DFT results

[DFT (PBEsol)] Nb₂W₃C₂N₃ [No. 6], +3% equibiaxial strain in (010), other strain components zero: D(E) averaged from about 0.2 eV below to about 0.2 eV above EF = 0.173 states/eV per atom
[HSE06@PBE] Al₇PAs₆ [No. 44], +1% equibiaxial strain in (001), other strain components zero: calculated smallest direct gap = 2.160 eV
[DFT-LDA] Hf3ZrSe8 [P2/m], +0.75% biaxial strain in the (100) plane: calculated smallest direct gap = 0.356 eV
[DFT (PBEsol)] Ti₂CoCu [No. 123], +2% equibiaxial strain in (100), other strain components zero: D(E) averaged from about 0.2 eV below to about 0.2 eV above EF = 1.271 states/eV per atom, DOS spin polarization near EF = 7.62 %, highest spin magnetic moment among all atomic sites = 0.733 μ_B
[WC] LaTi₂SbO₆ [No. 8] (remark: doubtful: it includes the strain energy of another functional's geometry): heat of formation = -2.7 eV/atom
[DFT (PBE)] FeCo₃ [No. 187]: a-axis lattice constant = 2.497 Å, unit cell dimension c = 8.222 Å, volumetric mass density = 8.704 g/cm³, mean nearest-neighbour (NN) spacing = 2.479 Å
[r2SCAN meta-GGA] NiAuAg6In4 [Cm], -1% biaxial strain in the (010) plane: D(E) averaged from about 0.4 eV below to about 0.4 eV above EF = 0.334 states/eV per atom, strain energy = 1.547 meV atom⁻¹, mean biaxial stress (tension positive) = -1.415 GPa
[DFT (PBE)] Mo₄Re [No. 12], ε_biax = +1% in the (001) plane: D(E) averaged from about 0.2 eV below to about 0.2 eV above EF = 0.830 states/eV per atom
[DFT-LDA] LiPbAlBi₂ [No. 47], ε_biax = +3.6% in the (001) plane: strain energy = 5.826 meV atom⁻¹, mean biaxial stress (tension positive) = 0.619 GPa
[PET-OMat-S (machine-learned potential)] Mg3ZnS4 [Pm-3m], at 6 GPa: V/N = 16 Å3/atom
[rev-vdW-DF2] HfMoSeTe₃ [No. 156]: D(E) averaged from about 0.2 eV below to about 0.2 eV above EF = 0.306 states/eV per atom
[DFT (PBE)] HfTi₃NbN₅ [No. 160], ε_biax = +1% in the (0001) plane: εzz (z normal to the (0001) plane) = -0.799 %
[MACE-MPA-0 (machine-learned potential)] YAlN₂ [No. 59]: softest optical mode frequency at q = 0 (negative if unstable) = -314.8 1/cm
[PET-OMat-S (machine-learned potential)] Ir2PdNiGe4 [Pm]: B0 = 146 GPa
[DFT (PBEsol)] Ga2BP3 [Imm2]: V/N = 17 Å3/atom
[DFT (PBE)] LiCuIBr [R3m] (remark: doubtful): ⟨ε∞⟩ = 4.248
[DFT (PBEsol)] MgZnO2 [P-3m1], -1.2% uniaxial strain along [11-20]: hole eff. mass (directional harmonic avg.) = 1.232 m_e, strain energy = 1.081 meV atom⁻¹, stress along the uniaxial loading direction (positive for tension) = -3.086 GPa
[DFT (PBEsol)] Bi₂O₂Se (bismuth oxyselenide) [No. 139], pressure: 3 GPa: me* = 0.16 m_e; vs observed: Bi2O2Se (I4/mmm) at ambient pressure: electron mass = 0.37 m_e (along c)
[rev-vdW-DF2] Ca₂N (dicalcium nitride) [No. 166]: heat of formation = -0.9 eV/atom
[DFT (PBE)] Mg₂Cd₃STe₄ [No. 8], [010] axis strained uniaxially by -2.4%: calculated band gap Eg = 1.0 eV
[r2SCAN meta-GGA] Al3N2P [P3m1]: D(E) averaged from about 0.2 eV below to about 0.2 eV above EF = 0.091 states/eV per atom
[r2SCAN meta-GGA] Ba2Ni5Ge4 [C2/m], +0.8% biaxial strain in the (010) plane: V/N = 19 Å3/atom
[PET-OMAD-S (machine-learned potential)] MgSiN₂ (magnesium silicon nitride) [No. 160]: V/N = 11 Å3/atom
[DFT (PBE)] ordered Ba₀.₂₅Sr₀.₇₅F₂ [No. 221]: softest optical mode frequency at q = 0 (negative if unstable) = 102.9 1/cm, ⟨ε∞⟩ = 2.251, n_avg (long-wavelength limit, mean over directions) = 1.500, Δn (ne − no) = 0.000